Within GFN1-xTB (tight binding), In5NP2As2 [R3m] is found to have a V/N of 24.9 Å³ per atom.
Pt3RhCu2Al6 [I4mm] was studied in HSE06, where its V/N equals 13.8 Å³ per atom.
Within rigid-ion Morse (force field), Zn2SrO3 [Immm] (-3% biaxial strain in the (001) plane) is found to have a V/N of 11.6 Å³ per atom.
Within PET-OMat-S (machine-learned potential), SnCdPb3S5 [R3m] (+1% uniaxial strain along [0001]) is found to have a V/N of 25.4 Å³ per atom.
InCa3O [Pm-3m] was studied in LDA, where its V/N equals 21.4 Å³ per atom.
Ta2CuAl [I4/mmm] was studied in SOGGA, where its V/N equals 15.3 Å³ per atom.
Cd3ZnSTe3 [P3m1] was studied in LDA, where its V/N equals 29.7 Å³ per atom.
Within r2SCAN+SOC, CuRhWNb [Pmm2] is found to have a V/N of 14.7 Å³ per atom.
BiIrTi [F-43m] was studied in r2SCAN, where its V/N equals 20.6 Å³ per atom.
Within r2SCAN, Zn2HgCdSe4 [P3m1] is found to have a V/N of 25.9 Å³ per atom.
Within PBEsol, La3Ge [I4/mmm] is found to have a V/N of 27.6 Å³ per atom.
Zn2Al [Cmmm] was studied in r2SCAN, where its V/N equals 15.0 Å³ per atom.
GaTaF6 [Fm-3m] was studied in WC, where its V/N equals 22.1 Å³ per atom.
In experiments on unstrained Pd (Fm-3m), the volume is 14.75 Å³/atom (diffraction). Within LDA, face-centered cubic Pd (+1.5% biaxial strain in the (111) plane) is found to have a V/N of 14.3 Å³ per atom.
MoTiSi2C4 [P3m1] was studied in vdW-DF2, where its V/N equals 12.4 Å³ per atom.
Measurements on unstrained SrO (Fm-3m) find a volume of 17.19 Å³/atom (298 K, diffraction). Within r2SCAN+D4, B1 SrO (-2.4% uniaxial strain along [111]) is found to have a V/N of 16.9 Å³ per atom.